DFT results

trigonal Be$_{5}$CdTe$_{6}$ (space group #157)
functional: r2SCAN
mean atomic volume: 24.4 Å3/atom

rhombohedral CuInS$_{2}$ (space group #160)
functional: WC
mean atomic volume: 21.1 Å3/atom
experimental value: CuInS2 (I-42d): volume = 21.04 Å³/atom (diffraction)

wurtzite GaAs (space group #186), under biaxial strain of +1.5% in the (11$\bar{2}$0) plane
functional: r2SCAN
mean atomic volume: 23.3 Å3/atom
experimental value: unstrained GaAs (F-43m): volume = 22.59 Å³/atom (diffraction)

Pd2CuSn4 (space group R-3m)
functional: WC
mean atomic volume: 20.9 Å3/atom